{"formula": "antiperovskite Co4N", "case": "(111) biaxial strain, ε = -3%", "xc": "r²SCAN+SOC", "electronic density of states near the Fermi level (within about 0.2 eV) [states/eV per atom]": 0.777, "largest single-site spin moment (m_max) [Bohr magnetons]": 2.077, "largest orbital moment magnitude on any atom [Bohr magnetons]": 0.075, "experimental value": "Co4N (Pm-3m): ordered moment 1.43 μB (film, for Co, 300 K, XMCD)"}
{"formula": "CuSn4", "sg": "Ccce", "case": "+1% [010] uniaxial strain", "xc": "HISS", "electronic density of states near the Fermi level (within about 0.2 eV) [states/eV per atom]": 0.362, "E_strained − E_unstrained [meV/atom]": 0.692, "stress along the uniaxial loading direction (positive for tension) [GPa]": 1.067}
{"formula": "BaScAl", "sg": "P4/nmm", "case": "using the BaScSn cell parameters", "xc": "GGA-PBEsol", "electronic density of states near the Fermi level (within about 0.2 eV) [states/eV per atom]": 0.828}
{"formula": "AuSn2In", "sg": "I4/mmm", "case": "using the AuAg2In cell parameters", "xc": "mBEEF", "electronic density of states near the Fermi level (within about 0.2 eV) [states/eV per atom]": 0.349}
{"formula": "Nb5V", "sg": "C2/m", "xc": "r²SCAN+SOC", "electronic density of states near the Fermi level (within about 0.2 eV) [states/eV per atom]": 1.499}
{"formula": "In5N4P", "sg": "R3m", "case": "at 5 GPa", "xc": "r²SCAN+SOC", "electronic density of states near the Fermi level (within about 0.2 eV) [states/eV per atom]": 0.062}
{"formula": "RuRh7", "sg": "Fm-3m", "case": "on the lattice of RuPt7", "xc": "revTPSS", "remark": "doubtful", "electronic density of states near the Fermi level (within about 0.2 eV) [states/eV per atom]": 1.474}
{"formula": "MgGa2Si2", "sg": "I4/mmm", "case": "using the MgGa2Al2 cell parameters", "xc": "mBEEF", "electronic density of states near the Fermi level (within about 0.2 eV) [states/eV per atom]": 0.413}
{"formula": "LaAg2Al3", "sg": "P6/mmm", "xc": "DFT-LDA", "electronic density of states near the Fermi level (within about 0.2 eV) [states/eV per atom]": 0.293}
{"formula": "ScTiCu4In2", "sg": "P4/mmm", "xc": "AM05", "electronic density of states near the Fermi level (within about 0.2 eV) [states/eV per atom]": 0.312}
{"formula": "CsCl-type FeSi", "case": "(110) biaxial strain, ε = -1%", "xc": "r²SCAN", "remark": "doubtful: the average over energy may be far from the value at the Fermi level itself, and can even change the other way", "electronic density of states near the Fermi level (within about 0.2 eV) [states/eV per atom]": 0.263}
{"formula": "MnAgZnIn", "sg": "P4mm", "case": "-2.25% uniaxial strain along [110]", "xc": "AM05", "electronic density of states near the Fermi level (within about 0.2 eV) [states/eV per atom]": 0.524, "avg. Fermi velocity v_F [10⁵ m/s]": 4.033, "spin polarization ratio near the Fermi energy [%]": -15.06, "largest single-site spin moment (m_max) [Bohr magnetons]": 2.927, "stress along the uniaxial loading direction (positive for tension) [GPa]": -1.818}